First-principles data

According to HSE06, K2LiP [R3m] (remark: doubtful: it relaxed to a cell whose proportions differ from the given one's by over 8%; without LO-TO splitting) has a highest Γ-point phonon frequency of 306 cm-1.

At the PBEsol level, Ba2Au3Ge [Pmm2] shows a bulk modulus B of 52 GPa.

At the DD-r2SCANH level, CClF3 [Cmc21] (at 4 GPa) shows a computed smallest valence-to-conduction band gap at the same k-point of 11.80 eV.

According to PBEsol, lead polonide [F-43m] has a volume of 49.3 A^3/atom. In the lab, PbPo (Fm-3m) shows a volume of 35.77 Å³/atom (diffraction).

At the r2SCAN level, Ga5AgS8 [F-43m] shows a crystal density of 4.389 g/cm3, a mean nearest-neighbour (NN) spacing of 2.377 Å, a unit-cell edge length a of 10.26 Å and an average distance from the Ga site to its first coordination shell of 2.457 Å.

According to PET-MAD-S 1.6 (machine-learned potential), Ir4Cu5Pd [P2/m] has a Hill shear modulus of 102.2 GPa, an aggregate Young's modulus Y (VRH) of 261.0 GPa, a highest Γ-point phonon frequency of the simulation cell of 250.0 cm-1, an enthalpy of mixing ΔH_mix from the R-3m end members Ir2Pd3 and Ir2Cu3 of -43.95 meV/atom, a VRH Poisson's ratio of 0.277 and a polycrystalline longitudinal elastic wave velocity v_l of 4.693 km/s.

At the PBEsol level, Na3LiBe2S4 [Cm] shows a Hill shear modulus of 11.48 GPa, an aggregate Young's modulus Y (VRH) of 31.51 GPa, a highest Γ-point phonon frequency of the simulation cell of 583.9 cm-1, an enthalpy of mixing ΔH_mix from the Ibam end members Na2BeS2 and Li2BeS2 of 15.29 meV/atom, a VRH Poisson's ratio of 0.372 and a polycrystalline longitudinal elastic wave velocity v_l of 5.147 km/s.

At the r2SCAN level, TiTa4 [R-3m] (-3.6% biaxial strain in the (0001) plane, other dimensions held) (remark: without LO-TO splitting) shows a highest Γ-point phonon frequency of 218 cm-1.